Simulation summary

formula; symmetry; method; remark; result; expt.
orthorhombic K2Mg3SiAs4; C222, orthorhombic; r2SCAN+rVV10; -; "shear modulus 15 GPa; Young's modulus 38 GPa"; -
rhombohedral Mn2O3 (manganese sesquioxide); R-3, rhombohedral; r2SCAN+U; -; "largest atomic moment 4.49 μB; magnetisation 1.72 T; lead of parallel spins over the best other order -3 meV per magnetic atom"; Mn2O3 (Pbca): ordered moment = 3.5 μB (for Mn, 2 K, neutron powder diffraction)
orthorhombic La2Yb2Te5; Pmc2_1, orthorhombic; r2SCAN+rVV10; the magnetic order is undecided; "largest atomic moment 0.12 μB; magnetisation 0.00 T; size of the spin polarisation at Fermi level 46 %; lead of parallel spins over the best other order 2 meV per magnetic atom"; -
orthorhombic YZn2MoO6; Pca2_1, orthorhombic; r2SCAN meta-GGA; the magnetic order is undecided; "largest atomic moment 0.45 μB; magnetisation 0.09 T; lead of parallel spins over the best other order 0.0 meV per magnetic atom"; -